First-principles data

According to r2SCAN with the gap of HSE06, with independent particles, ZnSe has a largest principal refractive index in the long-wavelength limit of 2.46 and a single-oscillator energy E_0 of 5.7 eV.
At the BSE on r2SCAN level, Sr(SH)I (Pnma, orthorhombic) shows a S K-edge linear dichroism of 0.43 Mb and a BSE depth of the lowest-energy S K-edge XAS peak below the CBM of 1.7 eV.
According to r2SCAN, TaNi3Pt4 (I4/mmm) has a bulk modulus B of 238 GPa.
At the r2SCAN+rVV10 level, the GaSiTe3(10-13) surface (P-31m, trigonal) shows a surface energy per unit area of 0.20 J m⁻².
According to a thermal average over PBEsol's bands (fitted to HSE06's, with spin-orbit coupling), ZnAlSbTe (R3m) has a HSE06 conductivity effective mass of electrons of 0.180 mₑ.
According to r2SCAN+rVV10, the SrBi2O6(10-11) surface (P-31m, trigonal) has a surface energy per unit area of 0.92 J m⁻².
At the r2SCAN level, TiNiGa (P-62m) shows a volume of 13.6 A^3/atom. In experiments on it, the volume is 14.08 Å³/atom (diffraction).
At the Boltzmann equation in the hybrid HSE06 level, zinc-blende BeSe (temperature: 300) shows a direction-averaged lattice thermal conductivity κ_lat at 300 K from the HSE06 phonon BTE of 109.45 W/mK, a min. principal κ_L (300 K, BTE, HSE06) of 109.45 W/mK, a ratio of κ_L along the most conductive direction to that along the least conductive at 300 K (Boltzmann transport, HSE06) of 1.00, an average phonon linewidth as a percentage of frequency at 300 K from a BTE calculation at the HSE06 level of 0.20 % and a κ_C/(κ_P + κ_C) at 300 K (phonon BTE, HSE06) of 0.00 %.
At the HSE06 with spin-orbit coupling where it matters, at 300 K level, AgInSnS4 (Imma) shows an electron density-of-states effective mass (HSE06) of 0.18 mₑ.
At the r2SCAN+rVV10 level, Sc2O (R-3m) shows a calculated density of 3.80 g/cc, an energy relative to competing phases of 96 meV per atom, an atomization energy per atom of 5.85 eV atom⁻¹ and an electronic DOS g(E_F) of 0.79 per eV per atom.
According to r2SCAN, ordered Ta0.3Nb0.7 (C2/m, monoclinic) has a magnetization M of 0.00 Bohr magnetons per atom.
According to PBEsol, the Ba3Au4Sn4(0 1 9) surface (Immm, orthorhombic) (remark: perhaps lowered by a distortion) has a surface energy per unit area of 0.64 J m⁻².